monoclinic Cs2AgAl3Te6 (C2/c, monoclinic) by HSE06 → theoretical smallest direct band-gap energy Eg,dir 2.54 eV
orthorhombic NaSi2N3 (Cmc21, orthorhombic) by HSE06 → theoretical smallest direct band-gap energy Eg,dir 5.89 eV
trigonal Al2CS (P-3m1, trigonal) by HSE06+D3 → theoretical smallest direct band-gap energy Eg,dir 4.05 eV, crystal density 2.74 g cm⁻³, signed distance to the hull of all other phases (positive above) -28 meV per atom
rhombohedral BiMoN3 (R3c, rhombohedral) by HSE06 → theoretical smallest direct band-gap energy Eg,dir 2.07 eV
α-SnSe (Pnma) by HSE06 → theoretical smallest direct band-gap energy Eg,dir 1.30 eV [experimental value: smallest direct gap = 1.07 eV (orthorhombic (GeS-type, Pnma), single crystal, 20 K, photoreflectance)]
triclinic MgZnIn4Ge2N8 (P1, triclinic) by r2SCANh → theoretical smallest direct band-gap energy Eg,dir 1.73 eV, theoretical Eg (with SOC) 1.73 eV, crystal density 6.28 g cm⁻³, signed distance to the hull of all other phases (positive above) 15 meV per atom
rhombohedral Sn13Te10S3 (R3, rhombohedral) by HSE06 → theoretical smallest direct band-gap energy Eg,dir 0.40 eV
orthorhombic PbSnS2 (Pmc21, orthorhombic) by HSE06 → theoretical smallest direct band-gap energy Eg,dir 1.58 eV
cubic GePo (P213, cubic) by HSE06 → theoretical smallest direct band-gap energy Eg,dir 0.79 eV
orthorhombic K2BeSe2 (Ibam, orthorhombic) by r2SCAN+rVV10 → theoretical smallest direct band-gap energy Eg,dir 3.52 eV
Ti3ReO8 (P2/m) by r²SCAN → theoretical smallest direct band-gap energy Eg,dir 0.76 eV
chalcopyrite CuBSe2 by HSEsol → theoretical smallest direct band-gap energy Eg,dir 2.26 eV, theoretical Eg (with SOC) 2.22 eV, crystal density 5.84 g cm⁻³, signed distance to the hull of all other phases (positive above) -30 meV per atom
Ca5Hg6O11 (Cmcm) by r2SCAN0 → theoretical smallest direct band-gap energy Eg,dir 4.79 eV, crystal density 5.70 g cm⁻³, signed distance to the hull of all other phases (positive above) 76 meV per atom
hexagonal RbScO2 (P63/mmc, hexagonal) by HSE06 → theoretical smallest direct band-gap energy Eg,dir 5.59 eV, theoretical Eg (with SOC) 5.08 eV
Li2Zn3Ge3O4N4 (P-4) by HSE06 → theoretical smallest direct band-gap energy Eg,dir 3.68 eV, crystal density 5.15 g cm⁻³, signed distance to the hull of all other phases (positive above) 23 meV per atom
rhombohedral Ta2OsIrSnSb (R3m, rhombohedral) by r2SCAN+rVV10 → theoretical smallest direct band-gap energy Eg,dir 0.96 eV